DFT results

r2SCAN with spin–orbit coupling run on BeHg3Te4 (I-42m), electrons (remark: The undoped crystal's own electrons and holes change the coefficient by 10 μV/K or more up to 10¹⁸ per cm³ at 600 K and up to 10¹⁸ at 900 K, and the second set's often at heavier doping and lower temperature too. Those values hang on the gap, and on giving electrons and holes the same relaxation time. r2SCAN usually makes a gap too narrow. HSE06 gives these bands a gap of 0.60 eV) finished: Seebeck coefficient at 300 K (doping 1e+18 per cm³) = -112 μV/K, Seebeck coefficient at 300 K (doping 1e+19 per cm³) = -41 μV/K
DFT-r2SCAN run on TiRu3O8 (Immm) finished: net moment = 0.00 μB/atom
DFT-r2SCAN run on double perovskite OsPr2LiO6 finished: nearest neighbours (Os–O) = 1.96 Å, nearest neighbours (Li–O) = 2.07 Å, nearest neighbours (Pr–O) = 2.39 Å
DFT-r2SCAN run on PdSrBaO3 (Imm2) finished: strongest Raman line = 319 cm-1, strongest Raman line percent of area = 40, strongest Raman line efficiency = 1800 ×10⁻⁹ per cm per sr, total Raman efficiency = 4500 ×10⁻⁹ per cm per sr, mean electronic permittivity = 5.39
r2SCAN+rVV10 run on C7H16NPSi (P2_1/m) finished: highest phonon frequency = 3110 cm-1
DFT-r2SCAN run on Ag2MoTe4O12 (C2/c) finished: volume = 14.9 Å³/atom; vs measured: volume 14.84 Å³/atom (293 K, diffraction)
r2SCAN+U run on Ti7MnSr7BaO24 (R3m), at a temperature of 300 K finished: frequency below which heat is carried (50%) = 176 cm-1, frequency below which heat is carried (90%) = 381 cm-1
r2SCAN with spin–orbit coupling run on delafossite LaCuO2 (R-3m), holes finished: Seebeck coefficient at 900 K (doping 1e+18 per cm³) = 932 μV/K, Seebeck coefficient at 900 K (doping 1e+19 per cm³) = 733 μV/K, Seebeck coefficient at 900 K (doping 1e+20 per cm³) = 535 μV/K, Seebeck coefficient at 900 K (doping 1e+21 per cm³) = 336 μV/K
DFT-r2SCAN run on Ni16Ta6Si7 G phase finished: mean phonon frequency (Ta) = 123 cm-1, mean phonon frequency (Ni) = 222 cm-1, mean phonon frequency (Si) = 354 cm-1
r2SCAN with spin–orbit coupling run on tin selenohypodiphosphate (Sn2P2Se6) (P2_1/c), electrons finished: Seebeck coefficient at 300 K (doping 1e+18 per cm³) = -528 μV/K, Seebeck coefficient at 300 K (doping 1e+19 per cm³) = -330 μV/K, Seebeck coefficient at 300 K (doping 1e+20 per cm³) = -135 μV/K, Seebeck coefficient at 300 K (doping 1e+21 per cm³) = -27 μV/K
r2SCAN+U+rVV10 and HSE06 run on FeTlBr3 (Pnma) finished: highest polar longitudinal frequency = 232 cm-1
HSE06 with spin–orbit coupling run on ScSbSe3 (R3m), holes finished: Seebeck coefficient at 900 K (doping 1e+18 per cm³) = 562 μV/K, Seebeck coefficient at 900 K (doping 1e+19 per cm³) = 385 μV/K, Seebeck coefficient at 900 K (doping 1e+20 per cm³) = 198 μV/K, Seebeck coefficient at 900 K (doping 1e+21 per cm³) = 54 μV/K